* NaAgB2Se4 (I422), under 2 GPa pressure: WC computed band gap Eg 0.66 eV
* In5GaPAs5 (P3m1): HSEsol computed lowest direct band-gap energy E_dir 0.250 eV
* EuOs4Sb12 (Im-3), +3% [111] uniaxial strain: CHGNet 0.3.0 (machine-learned potential) volume 24.7 Å3/atom
* Ge4Se3Te (Pm), (001) in-plane biaxial strain of -1%: r2SCAN+rVV10 strain energy 1.587 meV atom⁻¹, avg. in-plane stress (+ = tension) -0.960 GPa
* CoCuAl (I4mm), on the lattice of CoAgAl: PBEsol ρ0λ along c 13.29 10⁻¹⁶ Ω m²
* Ti4CdAlC2 (P-6m2): r2SCAN computed band gap Eg 0.00 eV
* ZrTiGe2 (Amm2), -1.5% [100] uniaxial strain: PBE longest Ge bond length in the first coordination shell 3.272 angstrom, mean transverse strain ε_trans 0.673 %
* GaP (F-43m), fixed InP cell: GFN1-xTB (tight binding) (remark: without LO-TO splitting) maximum zone-center phonon frequency (no LO-TO splitting) 224 cm^-1; vs expt.: unstrained GaP (zinc blende, F-43m): highest zone-centre phonon = 367 cm⁻¹ (Raman spectroscopy)
* SnSi3Ge4 (P-4m2), +1.6% uniaxial strain along [001]: PBE (remark: doubtful: the gap is so narrow that the bands may be inverted) hole effective mass (harmonic mean over directions) 0.058 m0
* W2Mo2S3Se5 (Pm), (001) in-plane biaxial strain of +1.2%: PBE+D3(BJ) longest W bond length in the first coordination shell 2.545 angstrom, (001) out-of-plane strain -0.455 %
* InAlSb2 (P-4m2): PBEsol unit-cell parameter a 4.481 angstrom, cell length c 6.340 angstrom, density ρ 5.026 g/cm³, mean distance to the closest neighbouring atom 2.716 angstrom
* Si7C4Ge3 (R3m): PBE ΔEf 0.30 eV atom⁻¹
* BaPbTi2O6 (Pmm2), +3% biaxial strain in the (001) plane: PBE hole effective mass (harmonic mean over directions) 0.930 m0
* Ca2Ta2O7 (Fd-3m): MACE-MPA-0 (machine-learned potential) ΔEf -3.21 eV atom⁻¹
* Cs2SnBr3I3 (Fmm2): HSE06 computed lowest direct band-gap energy E_dir 1.418 eV; vs expt.: Cs2SnBr3I3 (cubic, Fm-3m): band gap = 1.43 eV
* Ti2SiGe (Pmmm): WC density of states N(E) averaged over approximately EF ± 0.2 eV 0.578 states/eV per atom, Fermi velocity averaged over the Fermi surface 3.841 10⁵ m/s
* 2H delafossite CuInO2, (11-20) in-plane biaxial strain of -0.8%: PBE computed lowest direct band-gap energy E_dir 0.639 eV
* low cristobalite (SiO2), -1% [110] uniaxial strain: PBEsol volume 14.8 Å3/atom; vs expt.: unstrained SiO2 (P41212): volume = 14.36 Å³/atom (301 K, diffraction)
* PtRhAl4 (P4/mmm), +1.5% uniaxial strain along [100]: PBEsol computed band gap Eg 0.00 eV
* ZrHfN2 (R-3m): r2SCAN (remark: doubtful: it includes the strain energy of another functional's geometry) ΔEf -2.00 eV atom⁻¹
* CuNbO3 (R-3c), -1.2% [1-100] uniaxial strain: PET-OMat-S (machine-learned potential) strain energy 0.747 meV atom⁻¹, stress along the uniaxial loading direction (positive for tension) -1.780 GPa
* rock-salt SrS (Fm-3m): r2SCAN compression modulus 52 GPa; vs expt.: bulk modulus = 58 GPa
* B3N2As (P-6m2): r2SCAN+rVV10 ΔEf 0.37 eV atom⁻¹
* CuRhAs (P-62m): PBEsol volume 14.0 Å3/atom